Computed values

crystal, symmetry, functional, B0 [GPa], lab value
SiTh₂, #140, r2SCAN, 82, -
B1 NZr, -, r2SCAN, 264, bulk modulus 248 GPa
TaRu, P4/mmm, r2SCAN, 270, -
FeSc₂Si₂, #12, r2SCAN, 110, -
NbSn₂, #70, r2SCAN, 104, -
MoN₂Zn, #186, r2SCAN, 256, -
HfMoTc₂, #225, r2SCAN, 247, -
monoclinic O₃RbTa, -, r2SCAN, 76, -
hexagonal GaInO₃, -, r2SCAN, 198, -
cubic Al₃Zr, -, r2SCAN, 111, -
La2(CN2)3, C2/c, r2SCAN, 82, -
AlB₂Ir₅Mg₂, #127, r2SCAN, 234, -
Y6C3Se2, C2/m, r2SCAN, 86, -
chalcopyrite As₂MgSi, #122, r2SCAN, 66, -
BiLaSn, #63, r2SCAN, 54, -
CdCu₂In₂Se₅, #8, r2SCAN, 59, -
InTi₆Zn, #187, r2SCAN, 105, -
zinc-blende TeZn, -, r2SCAN, 50, bulk modulus 51 GPa (zincblende)